DFT results

According to HSE06+D3, chalcopyrite zinc tin arsenide (remark: of the electrons alone, at long wavelengths) has a refractive index of 3.41 and a birefringence of 0.00928. According to B3LYP, cubic double perovskite barium magnesium tungstate (remark: of the electrons alone, at long wavelengths) has a refractive index of 2.00 and a birefringence of 0.000. At the DFT-r2SCAN level, the barium vanadium oxide Ba3V4O13 (C2/c, No. 15) (geometry optimized at the r²SCAN+rVV10 level) (remark: of the electrons alone, at long wavelengths) shows a refractive index of 1.84 and a birefringence of 0.0571. At the HSEsol level, silver iodide (F-43m, No. 216) (remark: of the electrons alone, at long wavelengths) shows a refractive index of 2.13 and a birefringence of 0.000. Experiment gives AgI (F-43m) a refractive index of 2.22 (sphalerite, at 589 nm). Experiment gives AgI (iodyrite, P63mc) a size of the birefringence of 0.01 (single crystal, at 589 nm). According to DFT-r2SCAN, cubic scandium fluoride (geometry optimized at the r²SCAN+rVV10 level) (remark: of the electrons alone, at long wavelengths) has a refractive index of 1.46 and a birefringence of 0.000. Experimentally, it has a refractive index of 1.4 (single crystal, refractometry at 589 nm). At the PBE+U level, terbium manganite (Pnma, No. 62) (remark: of the electrons alone, at long wavelengths) shows a refractive index of 2.51 and a birefringence of 0.106. According to r²SCAN0, cubic indium phosphide (F-43m, No. 216) (remark: of the electrons alone, at long wavelengths) has a refractive index of 2.91 and a birefringence of 0.000. In the lab, it shows a refractive index of 3.45 (at 918 nm). At the DFT (LDA) level, the barium samarium titanium oxide BaSm2Ti4O12 (Pm, No. 6) (remark: of the electrons alone, at long wavelengths) shows a refractive index of 2.48 and a birefringence of 0.0698. At the HSEsol level, CuSr2O2Br2 (I4/mmm, No. 139) (remark: of the electrons alone, at long wavelengths) shows a refractive index of 1.99 and a birefringence of 0.142. At the revPBE level, nickel orthoborate (Pnnm, No. 58) (remark: of the electrons alone, at long wavelengths) shows a refractive index of 2.47 and a birefringence of 0.126. According to DFT-r2SCAN, beta-cadmium diphosphide (geometry optimized at the r²SCAN+rVV10 level) (remark: of the electrons alone, at long wavelengths) has a refractive index of 2.99 and a birefringence of 0.0918. Experiment gives CdP2 (P43212) a refractive index of 3.422 (single crystal, at 632.8 nm, in the basal plane, 293 K). At the r²SCAN0 level, paraelectric antimony sulfoiodide (remark: of the electrons alone, at long wavelengths) shows a refractive index of 2.72 and a birefringence of 0.977. When SbSI (phase not stated) is measured, the refractive index is 2.7 (single crystal, least principal value, typical value). At the HSEsol level, CsCl-type TlBr (Pm-3m) (remark: of the electrons alone, at long wavelengths) shows a refractive index of 2.39 and a birefringence of 0.000. In experiments on it, the refractive index is 2.35 (at 750 nm). According to r²SCANh, BaY2ZnO5 (Pnma) (remark: of the electrons alone, at long wavelengths) has a refractive index of 2.00 and a birefringence of 0.0184. According to RPBE, calcite CaCO3 (R-3c) (remark: of the electrons alone, at long wavelengths) has a refractive index of 1.63 and a birefringence of 0.181. As measured, CaCO3 (R-3c) has a refractive index of 1.6 (calcite, approximate) and a size of the birefringence of 0.172 (calcite, optically negative). According to DFT-r2SCAN, bixbyite In2O3 (Ia-3) (on the r2SCAN+D4 structure) (remark: of the electrons alone, at long wavelengths) has a refractive index of 2.07 and a birefringence of 0.000. As measured, it has a refractive index of 1.95 (at 1250 nm). At the HSEsol level, beta-lithium gallate (remark: of the electrons alone, at long wavelengths) shows a refractive index of 1.73 and a birefringence of 0.0277. When LiGaO2 (Pna21) is measured, the refractive index is 1.804 (single crystal, at 410 nm, greatest principal value, x and z indices not resolved). According to DFT-r2SCAN, scheelite-type barium molybdate (I41/a, No. 88) (remark: of the electrons alone, at long wavelengths) has a refractive index of 1.84 and a birefringence of 0.00683. According to DFT-PBE, BaTe4O9 (C2/c, No. 15) (remark: of the electrons alone, at long wavelengths) has a refractive index of 2.08 and a birefringence of 0.223. At the DFT-r2SCAN level, potassium titanyl arsenate (Pna21, No. 33) (remark: of the electrons alone, at long wavelengths) shows a refractive index of 1.87 and a birefringence of 0.113. In the lab, KTiO(AsO4) (Pna21) shows a size of the birefringence of 0.0863 (at 1064 nm). At the HSEsol level, tetragonal strontium tungstate (remark: of the electrons alone, at long wavelengths) shows a refractive index of 1.82 and a birefringence of 0.00955. Measurements on SrWO4 (I41/a) find a refractive index of 1.8719 (at 589 nm, along c). According to DFT-PBEsol, rock-salt magnesium sulfide (Fm-3m, No. 225) (remark: of the electrons alone, at long wavelengths) has a refractive index of 2.35 and a birefringence of 0.000. When it is measured, the refractive index is 2.268 (at 589 nm, 298 K). According to DFT-PBEsol, samarium aluminate (Pnma, No. 62) (remark: of the electrons alone, at long wavelengths) has a refractive index of 2.10 and a birefringence of 0.0442. At the DFT-r2SCAN level, lanthanum phosphate (P21/c, No. 14) (remark: of the electrons alone, at long wavelengths) shows a refractive index of 1.83 and a birefringence of 0.0591. In the lab, it shows a refractive index of 1.787 (monazite, at 589 nm, middle principal value). At the r²SCAN+U with independent particles and HSE06's gap, at long wavelengths level, orthorhombic yttrium orthoferrite (Pnma, No. 62) (r2SCAN+U relaxed structure) shows a refractive index of 2.17 and a birefringence of 0.0466. Measurements on it find a size of the birefringence of 0.034 (single crystal, n_a - n_b, light along c, wavelengths 1100-1800 nm; later compensator data somewhat smaller, polarization rotation spectrum). At the revPBE level, X2-Y2SiO5 (C2/c) (remark: of the electrons alone, at long wavelengths) shows a refractive index of 1.86 and a birefringence of 0.0261. When Y2SiO5 (C2/c) is measured, the refractive index is 1.8 (at 420 nm, at emission peak wavelength). At the DFT-r2SCAN level, B1 rubidium fluoride (geometry optimized at the r²SCAN+rVV10 level) (remark: of the electrons alone, at long wavelengths) shows a refractive index of 1.44 and a birefringence of 0.000. When RbF (Fm-3m) is measured, the refractive index is 1.396 (cubic, at 589 nm). According to DFT-HSE06, rock-salt lead telluride (Fm-3m, No. 225) (geometry optimized at the r²SCAN+rVV10 level) (remark: on the structure from r²SCAN+rVV10, of the electrons alone, at long wavelengths) has a refractive index of 4.70 and a birefringence of 0.000. As measured, it has a refractive index of 5.48 (at 18520 nm). According to DFT-PBE, orthorhombic perovskite lanthanum gallate (remark: of the electrons alone, at long wavelengths) has a refractive index of 2.25 and a birefringence of 0.0296. At the PBE+D3 level, NaBa4Sb3O12 (Im-3m) (remark: of the electrons alone, at long wavelengths) shows a refractive index of 2.09 and a birefringence of 0.000. At the r²SCAN with independent particles and r²SCAN's gap, at long wavelengths level, scheelite-type lithium gadolinium fluoride (structure from r2SCAN relaxation) shows a refractive index of 1.56 and a birefringence of 0.0179. According to revPBE, barium sulfate (Pnma, No. 62) (remark: of the electrons alone, at long wavelengths) has a refractive index of 1.65 and a birefringence of 0.0129. Experiment gives it a refractive index of 1.648 (baryte, at 589.3 nm) and a size of the birefringence of 0.012 (baryte, single crystal, at 589 nm).